DFT results

Task: estimate the HSE result for trigonal GeSi5C5Sn in P3m1 (biaxially strained by +1.6% in the (0001) plane).
Answer: theoretical band gap 0.00 eV

Q: What does HISS give for orthorhombic Zn2LiNaK2Se4 in C222?
A: The theoretical band gap is 2.91 eV.

Task: estimate the PBEsol+U result for cubic SnNd3N in Pm-3m.
Answer: theoretical band gap 0.00 eV

Q: What does optB88-vdW+U give for MgCd2Se2Te in Cm?
A: The theoretical band gap is 0.62 eV.

Q: What does HSEsol give for tetragonal VLiNaKTe4 in I-4?
A: The theoretical band gap is 1.20 eV.

Task: estimate the r2SCAN+D3(BJ) result for monoclinic BSH in P21/m (lattice parameters set to BSF values).
Answer: theoretical band gap 3.59 eV

Task: estimate the r²SCAN result for tetragonal AgPt5 in P4/mmm.
Answer: theoretical band gap 0.00 eV

Q: What does GGA-PBEsol give for monoclinic Na2H2ClF3 in Pm?
A: The theoretical band gap is 4.90 eV.

Q: What does evGW0@r2SCAN give for Ge4S3Te in C2/m (remark: doubtful: the gap is so narrow that the bands may be crossed or inverted)?
A: The theoretical band gap is 0.12 eV.

Q: What does SOGGA11-X give for KNa2Au3SbP in R3m (-0.8% biaxial strain in the (0001) plane)?
A: The theoretical band gap is 2.03 eV.

Q: What does r²SCAN give for MgTaF6 in Fm-3m?
A: The theoretical band gap is 0.00 eV.

Task: estimate the GGA-PBEsol result for orthorhombic AlB2N3 in Imm2 (under 20 GPa pressure).
Answer: theoretical band gap 2.80 eV

Task: estimate the vdW-DF3-opt2 result for orthorhombic Li3SbSe2S2 in Fmm2.
Answer: theoretical band gap 1.40 eV

Task: estimate the SCAN0 result for rhombohedral GaYSe3 in R3m.
Answer: theoretical band gap 2.02 eV

Task: estimate the HSE result for PdAlO2 in P63/mmc (on the lattice of PdGaO2).
Answer: theoretical band gap 0.00 eV

Task: estimate the LDA result for monoclinic ordered NbAs0.5P0.5 in Pc ([100], [010] shear strain component = +1.8%).
Answer: theoretical band gap 0.00 eV

Task: estimate the PBEsol+SOC result for tetragonal Co3GeAl2 in P4/mmm.
Answer: theoretical band gap 0.00 eV

Q: What does HSEsol give for rhombohedral Cd5SSe3Te in R3m (under 8 GPa pressure)?
A: The theoretical band gap is 0.93 eV.

Task: estimate the N12 result for tetragonal Al4CuNi5 in P4/mmm.
Answer: theoretical band gap 0.00 eV

Task: estimate the WC result for AgIBr6 in Fm-3m.
Answer: theoretical band gap 0.00 eV

Task: estimate the HSE result for tetragonal SnAg2MgS4 in I-42m.
Answer: theoretical band gap 1.64 eV

Task: estimate the HSE result for tetragonal SnMnMg in P4/nmm.
Answer: theoretical band gap 0.00 eV

Q: What does r2SCAN+SOC give for tetragonal ordered GeSe0.8Te0.2 in I4/mmm (remark: doubtful: so small a gap may close between the k-points)?
A: The theoretical band gap is 0.03 eV.

Task: estimate the HSE result for rhombohedral LaCsSe2 in R-3m.
Answer: theoretical band gap 2.96 eV

Q: What does HISS+SOC give for rhombohedral Al3Ga3B2As8 in R3m?
A: The theoretical band gap is 0.98 eV.

Q: What does r2SCAN+D3(BJ) give for rhombohedral In2ZnS4 (+1.5% equibiaxial strain in (0001), other strain components zero)?
A: The theoretical band gap is 0.53 eV.
Measurements on unstrained In2ZnS4 (R3m) find a band gap of 2.99 eV (single crystal, 91 K, optical absorption).

Task: estimate the optB86b-vdW result for In2Ga6Se7S in P3m1 (+1% biaxial strain in the (0001) plane).
Answer: theoretical band gap 0.48 eV

Q: What does HSE give for monoclinic ZnHg2MgCd2S6 in Cm (-3% equibiaxial strain in (001), other strain components zero)?
A: The theoretical band gap is 1.97 eV.

Task: estimate the HSE result for Mg3N2 in P63/mmc (+2% biaxial strain in the (0001) plane).
Answer: theoretical band gap 2.43 eV
When unstrained Mg3N2 (Ia-3) is measured, the band gap is 2.8 eV.

Q: What does HSE give for orthorhombic Zr2TaCN2 in Imm2?
A: The theoretical band gap is 0.00 eV.

Task: estimate the HSE result for chalcopyrite GaAgSe2 (under 6 GPa pressure).
Answer: theoretical band gap 1.64 eV
In the lab, GaAgSe2 (I-42d) at ambient pressure shows a band gap of 1.8 eV.

Q: What does HSE12s give for rhombohedral ordered HfAs0.5P0.5 in R3m?
A: The theoretical band gap is 0.00 eV.